First-principles data

At the PET-OMat-S (machine-learned potential) level, Ge2N2O [Cmc21] shows a volume of 14.2 Å³ per atom. In experiments on it, the volume is 13.68 Å³/atom (diffraction).

According to DFT-PBEsol, CdHgSSe [P3m1] (remark: without LO-TO splitting) has a highest zone-center phonon frequency of 256 cm⁻¹.

At the DFT-PBEsol level, PtCo3SiS2 [R-3m] (pressure: 5 GPa) shows a volume of 12.7 Å³ per atom.

At the DFT-PBEsol level, NaLi2F3 [P2/m] (biaxially strained by +1% in the (010) plane) shows a computed band gap of 7.36 eV.

At the LDA (VWN) level, HfTiGe2 [Pmma] shows a density of states within about 0.2 eV of the Fermi level of 0.488 states/eV per atom.

At the DFT (LDA) level, K5SeCl3 [P-62m] shows a formation energy of -1.55 eV per atom.

At the DFT-PBEsol level, HfWO5 [I4mm] shows a density of 5.469 g/cm³, a mean distance to the nearest neighbour of 1.863 Å, a lattice constant a of 5.275 Å, a lattice constant c of 9.653 Å and a mean distance from the Hf site to its 5 nearest neighbours of 2.007 Å.

At the vdW-DF-cx level, CaSn3O4 [Cm] (remark: doubtful) shows a hole mass (harmonic mean over directions) of 1.101 m_e.

According to B3LYP, Ba2SrTi3O9 [P4/mmm] has a computed band gap of 3.58 eV.

According to GFN1-xTB (tight binding), Al7Ga2P3As6 [Cm] (-3% strain applied along the [100] axis) has an energy relative to the unstrained cell of 5.349 meV/atom and a uniaxial stress, positive in tension of -2.579 GPa.

According to PW91, Cs5RbBr6 [P2/m] (remark: doubtful) has a hole mass (harmonic mean over directions) of 1.408 m_e.

According to DFT (LDA), B2 MgAg [Pm-3m] has a formation energy of -0.28 eV per atom. Experimentally, it has a formation enthalpy of -36.9 kJ/mol (at 273 K, by solution calorimetry).

At the HSEsol level, Y2HfSiO7 [Cm] shows a computed band gap of 6.23 eV.

At the GW (G0W0@PBE) level, HfZrO4 [I-4m2] shows a computed band gap of 5.90 eV.

According to PW91, NaBr2F [P4/mmm] (remark: doubtful: the gap is so narrow that the bands may be inverted) has a hole mass (harmonic mean over directions) of 1.036 m_e.

At the DFT (LDA) level, C2Si3 [Imm2] shows a volume of 11.5 Å³ per atom.